Calculated properties

GW (G₀W₀@PBE) predicts that Be3ZnO4 in Pm has a calculated bandgap of 6.13 eV.
GW (G₀W₀@PBE) gives NaLaHf2O6 in Fm-3m (remark: doubtful: the step to a band edge, which was taken from another method's bands, may not hold here) a calculated bandgap of 4.31 eV.
HSE06 predicts that Ge2BiSbTe5 in R3m (at 3 GPa) (remark: doubtful: the gap is so narrow that the bands may be crossed or inverted) has a calculated bandgap of 0.14 eV.
rSCAN predicts that rock-salt scandium mononitride (at 10 GPa) has a calculated bandgap of 0.23 eV. As measured, ScN (Fm-3m) at ambient pressure has a band gap of 0.9 eV.
LDA gives Hf2SSe2Te in Cm (-2.4% strain applied along the [001] axis) a calculated bandgap of 0.00 eV.
PBE gives CrPd3 in R-3m (on the lattice of CrNi3) a calculated bandgap of 0.00 eV.
LDA predicts that Ag3CuNi2Sn2 in Pm ((001) in-plane biaxial strain of +2%, no out-of-plane cell relaxation) has a calculated bandgap of 0.00 eV.
PBE0 predicts that silicon diselenide in Ibam has a calculated bandgap of 2.97 eV. As measured, SiSe2 (phase not stated) has a band gap of 2.4 eV.
HSE06 gives wurtzite indium(III) arsenide (biaxially strained by -2% in the (0001) plane) a calculated bandgap of 0.54 eV. When InAs (wurtzite, P63mc) is measured, the band gap is 0.44 eV (nanostructure, 300 K, polarized photocurrent spectroscopy).
r2SCAN gives W2Mo2S3Se5 in P3m1 (at 4 GPa) a calculated bandgap of 0.50 eV.
HSE06 gives CdZn3O4 in Pm (-3% biaxial strain in the (001) plane) a calculated bandgap of 1.86 eV. In experiments on CdZn3O4 (alloy, P63mc), the band gap is 2.46 eV (film, near-band-edge luminescence).
PBE+D3(BJ) gives ordered SnS0.5Se1.5 in P3m1 (biaxially strained by -1.5% in the (0001) plane) a calculated bandgap of 0.49 eV.
PBE0@PBE gives alpha-tungstic oxide in P4/nmm a calculated bandgap of 2.83 eV. As measured, WO3 (P21/c) has a band gap of 2.8 eV (n-type).
HSE06@PBE gives GeC3O8 in C2 (biaxially strained by +4.5% in the (001) plane) a calculated bandgap of 6.43 eV.
PBEsol predicts that TaAs in I41md (-1.5% biaxial strain in the (001) plane) has a calculated bandgap of 0.00 eV.
PBE0@PBE gives Sr2BiNbO6 in Pmm2 a calculated bandgap of 3.46 eV.